Calculated properties

Crystal & Symmetry & System & Method & Remark & Result & observed \\
\hline
AsLu₄Te₃ & Cmmm, orthorhombic & - & HSE12s & - & computed band-gap energy 0.00 eV & - \\
BiCuO₈W₂ & P1, triclinic & at 10 GPa & GW (G0W0@r2SCAN) & - & computed band-gap energy 0.55 eV & BiCuO8W2 (P1) at ambient pressure: band gap = 1.8 eV (powder, UV-visible absorption) \\
MgZrPd2 & I4mm & - & DFT (r2SCAN) & - & volume per atom 17.5 Å³/atom & - \\
Ag₃Cr & I4/mmm, tetragonal & - & DFT (r2SCAN) & - & bulk modulus K 99 GPa & - \\
Al₂BN₂P & P3m1, trigonal & - & MACE-MPA-0 (machine-learned potential) & - & min. optical phonon freq. at Γ (imag. as negative) -288.5 cm⁻¹ & - \\
LuTeF & Cmcm & - & HSE06+D3(BJ) & - & computed direct band gap 2.810 eV & - \\
SnTi₃ & Pm3̄m, cubic & +2.4% biaxial strain in the (110) plane, other dimensions held & DFT (LDA) & - & electronic density of states near the Fermi level (within about 0.2 eV) 1.499 states/eV per atom; Fermi velocity averaged over the Fermi surface 1.839 10⁵ m/s; strain-induced change in total energy 17.85 meV atom⁻¹; mean in-plane stress (negative in compression) 6.589 GPa & - \\
AsFO & Cc, monoclinic & +3% biaxial strain in the (100) plane, other dimensions held & PBEsol+D3 & - & computed band-gap energy 4.21 eV & - \\
Ni₅Pu & P6/mmm, hexagonal & +1% biaxial strain in the (0001) plane & PBEsol+SOC & doubtful & electronic density of states near the Fermi level (within about 0.2 eV) 2.578 states/eV per atom; highest spin moment of any atom 0.267 μ_B; highest atom-resolved orbital moment mL in absolute value 0.868 μ_B & - \\
C4H8N2O2Se & P-1 & +1% biaxial strain in the (010) plane & HSE06+D3 & - & computed direct band gap 3.496 eV; hole effective mass (harmonic mean over directions) 4.298 m_0; mean in-plane stress (negative in compression) 0.243 GPa & - \\
zircon O₄ScV & - & +3% biaxial strain in the (001) plane & AK13 & - & computed band-gap energy 3.24 eV & unstrained O4ScV (I41/amd): optical gap = 3.49 eV (77 K, lowest band of the luminescence excitation spectrum) \\
SnTi₂ & P6₃/mmc, hexagonal & - & PBEsol+DMFT & - & largest lasting magnetic moment of any d shell in the paramagnetic regime 0.221 μ_B; largest instantaneous d-shell moment m_inst 1.695 μ_B; quasiparticle mass enhancement 1/Z 1.264 & - \\
monoclinic benzene (C₆H₆) & - & at 1.5 GPa & GLLB-SC & doubtful & hole effective mass (harmonic mean over directions) 3.022 m_0 & - \\
Mg₃Se₄Sn₃Te₂ & C2/m, monoclinic & - & SevenNet-0 (machine-learned potential) & without LO-TO splitting & ω_max(Γ) 196 cm⁻¹ & - \\
Al₄CuRu & P4/mmm, tetragonal & +2.25% biaxial strain in the (001) plane & DFT (PBEsol) & doubtful & strain-induced change in total energy 8.036 meV atom⁻¹ & - \\
GaInNa₂Se₄ & Amm2, orthorhombic & - & DFT (PBEsol) & without LO-TO splitting & ω_max(Γ) 256 cm⁻¹ & - \\